Calculated properties

[r2SCAN and r2SCAN+rVV10] Sr5N2Se2 (space group C2/m): ε_s = 16
[DFT-r2SCAN] Li4GeO4 (space group #63): ε_s = 7 [experiment: static permittivity 6.99 (powder, Hakki-Coleman microwave resonator)]
[DFT-r2SCAN] Sm3NaSiS7 (space group #173): ε_s = 15
[DFT-r2SCAN] Ca2Sb2O2Se3 (space group #12): ε_s = 169
[r2SCAN+U and HSE06] TiZrF6 (space group #166): ε_s = 5
[r2SCAN and r2SCAN+rVV10] Re2KO4F7 (space group #13): ε_s = 5
[r2SCAN and HSE06] BaCu4TiO(PO4)4 (space group P4212): ε_s = 8
[r2SCAN and r2SCAN+rVV10] ZrP2Se6 (space group #146): ε_s = 10
[r2SCAN+U and HSE06] MoCrLaCaO6 (space group #7): ε_s = 21
[DFT-r2SCAN] KSeO2F (space group #11): ε_s = 6
[r2SCAN and HSE06] PdSb2O6 (space group #162): ε_s = 10
[r2SCAN and r2SCAN+rVV10] BaTe (space group Pm-3m): ε_s = 23
[r2SCAN and HSE06] Y5Gd11O24 (space group #5): ε_s = 14
[r2SCAN+U and HSE06] Mn5MgO8 (space group #119): ε_s = 10
[DFT-r2SCAN] PtFeTi2Sb2 (space group #122): ε_s = 32
[r2SCAN and r2SCAN+rVV10] CaPS4 (space group #2): ε_s = 7